Calculations on Al₂GaInO₆ (R3) (uniaxially strained by +3% along [112̄0], zero transverse strain) with HSE06@PBE yield a theoretical smallest valence-to-conduction band gap at the same k-point of 4.515 eV.
With r²SCAN+rVV10, we obtain for ordered W₀.₂₅Mo₀.₇₅Se₃ (Pm) a theoretical smallest valence-to-conduction band gap at the same k-point of 0.433 eV.
With LAK, we obtain for Zr₂SrBaO₆ (Pmm2) (uniaxial strain ∥ [001]: +2.4%) a theoretical smallest valence-to-conduction band gap at the same k-point of 4.487 eV.
With HSEsol, we obtain for ordered Hf₀.₅Ti₀.₅O₂ (Pmn2₁) (P = 20 GPa) a theoretical smallest valence-to-conduction band gap at the same k-point of 4.215 eV.
With LDA, we obtain for LuScO₃ (P3m1) a theoretical smallest valence-to-conduction band gap at the same k-point of 3.871 eV.
With GGA-PBE, we obtain for MgSiSb₂ (Pna2₁) a theoretical smallest valence-to-conduction band gap at the same k-point of 1.002 eV.
Calculations on 4H-ZnSe (P63mc) (+3.6% biaxial strain in the (0001) plane) with GW (G₀W₀@PBE) yield a theoretical smallest valence-to-conduction band gap at the same k-point of 1.898 eV. Experimentally, ZnSe (F-43m) has a band gap of 2.7 eV (p-type).
With GGA-PBEsol, we obtain for cadmium thiogallate (Ga₂CdS₄) (uniaxially strained by +3% along [100], zero transverse strain) a theoretical smallest valence-to-conduction band gap at the same k-point of 1.996 eV. In the lab, unstrained Ga2CdS4 (thiogallate, I-4) shows a smallest direct gap of 3.25 eV (300 K, forbidden transition, optical).
Calculations on Ga₂AlInS₆ (Cm) (uniaxial strain ∥ [010]: +0.75%) with HSE06@PBE yield a theoretical smallest valence-to-conduction band gap at the same k-point of 2.585 eV.
Calculations on ordered Mg₀.₇₅Zn₀.₂₅O (Cmmm) with GGA-PBEsol yield a theoretical smallest valence-to-conduction band gap at the same k-point of 3.323 eV.
With GW (G₀W₀@PBE), we obtain for 1T-HfSe2 (P-3m1) a theoretical smallest valence-to-conduction band gap at the same k-point of 2.142 eV. Experimentally, it has a smallest direct gap of 2.02 eV (1T, reflectivity).
With GW (G₀W₀@PBE), we obtain for zinc-blende GaP (F-43m) (+3% shear strain between [110] and [001]) a theoretical smallest valence-to-conduction band gap at the same k-point of 2.515 eV. Experiment gives unstrained GaP (F-43m) a smallest direct gap of 2.74 eV.